Computed values

antifluorite dilithium telluride by r2SCAN → average volume per atom 23.2 Å³/atom; vs experiment: volume 22.93 Å³/atom (diffraction)
triclinic tetravanadium heptoxide (V4O7) in P-1 by MS2 → average volume per atom 10.1 Å³/atom; vs experiment: volume 9.82 Å³/atom (diffraction)